DFT results

AgAlS2 (P3m1), +1% biaxial strain in the (10-10) plane by HSE06 → computed bandgap 2.71 eV; vs experimental value: unstrained AgAlS2 (chalcopyrite, I-42d): band gap = 3.13 eV
V2Ni5Pd (I4/mmm) by HSE06 → computed bandgap 0.00 eV
AuPt3 (I4/mmm) by r2SCAN → computed bandgap 0.00 eV
GaAl3AsSb3 (R3m), +3% uniaxial strain along [1-100] by HSE06 → computed bandgap 0.64 eV
SrNiAuCd (R3m), on the lattice of SrNiAuZn by HSE06 → computed bandgap 0.00 eV
Ag2GeS2Te (Cmc21) by HSE06 → computed bandgap 1.43 eV
LaAgCuZn3 (Amm2) by r²SCAN+D4 → computed bandgap 0.00 eV
TiPt2Se3Te3 (P3m1), on the lattice of HfPt2Se3Te3 by HSE06+D3(BJ) → computed bandgap 0.00 eV
VMo3S2Se6 (P3m1) by r²SCAN+D3(BJ) (remark: doubtful: the gap is so narrow that the bands may be crossed or inverted) → computed bandgap 0.05 eV
wurtzite GaSb (P63mc) by vdW-DF-C09 → computed bandgap 0.00 eV; vs experimental value: GaSb (P63mc): band gap = 0.84 eV (nanostructure, monochromated valence EELS onset)
Sr6PtAg (Amm2) by r2SCAN → computed bandgap 0.00 eV
ScRh2Si2 (I4/mmm) by PBEsol → computed bandgap 0.00 eV
AgCuGa (Cc) by HSE06 → computed bandgap 0.00 eV
Bi2Sb2S3Te3 (R-3m), +4.5% shear strain between [1-100] and [0001] by r²SCAN+rVV10 → computed bandgap 0.00 eV
YSc2In3S6 (C2/m) by r²SCAN+rVV10 → computed bandgap 0.77 eV
RbKMgH4 (I4mm), at 15 GPa by PBE0 → computed bandgap 5.65 eV